Calculated properties

When unstrained GaAs (phase not stated) is measured, the band gap is 1.42 eV (crystalline material). We ran HSE on wurtzite GaAs (ε_biax = -0.75% in the (0001) plane) and found that its computed E_gap is 1.3 eV.
In experiments on Mg0.25Zn0.75O (alloy, P63mc), the band gap is 3.83 eV (film, optical absorption). When ordered Mg0.25Zn0.75O [Pm] (pressure: 8 GPa) is calculated with HSE06@PBE, the computed smallest direct gap is 3.172 eV.
When HfS2 [P6_3mc] is calculated with GLLB-SC, the reciprocal of the direction-averaged inverse hole effective mass is 0.893 mₑ.
We ran PET-MAD-S 1.6 (machine-learned potential) on CuSbS2O8 [Pm] (-2.4% biaxial strain in the (001) plane) and found that its V/N is 12 Å³ per atom.